Calculated properties

NaNb6Se8 (space group I-42m, no. 121), double counting: fixed, bands: r2scan, kelvin: 600; r2SCAN+DMFT at 600 K with a fixed double counting, paramagnetic; paramagnetic DMFT band gap 0.0 eV; DMFT local moment m_loc on long timescales 0.84 μB
distrontium cuprate (Sr2CuO3) (space group Immm, no. 71), double counting: following, bands: pbesol, kelvin: 600; PBEsol+DMFT at 600 K with no U on the anions, paramagnetic; paramagnetic DMFT band gap 0.0 eV; DFT+DMFT mass enhancement factor 1.02; coefficient of the T-linear electronic heat capacity per formula unit in DMFT 1.7 mJ/(mol K²); largest PM-state long-lived site magnetic moment along one axis calculated with DMFT 0.02 μB; max. local √⟨m_z²⟩ (DMFT) 0.54 μB; vs experiment: Sr2CuO3 (single-chain cuprate, Immm): band gap = 1.5 eV
ThCo2Sn2 (space group P4/nmm); PBEsol+DMFT at 600 K with a fixed double counting, paramagnetic; paramagnetic DMFT band gap 0.0 eV; DFT+DMFT mass enhancement factor 1.50; coefficient of the T-linear electronic heat capacity per formula unit in DMFT 21.7 mJ/(mol K²); max. local √⟨m_z²⟩ (DMFT) 1.47 μB; largest PM-state long-lived site magnetic moment along one axis calculated with DMFT 0.50 μB
Ni4AlGe3 (space group Cm, no. 8); PBEsol+DMFT at 600 K with a fixed double counting, paramagnetic; paramagnetic DMFT band gap 0.0 eV; DFT+DMFT mass enhancement factor 1.22; coefficient of the T-linear electronic heat capacity per formula unit in DMFT 10.1 mJ/(mol K²); max. local √⟨m_z²⟩ (DMFT) 0.99 μB; largest PM-state long-lived site magnetic moment along one axis calculated with DMFT 0.05 μB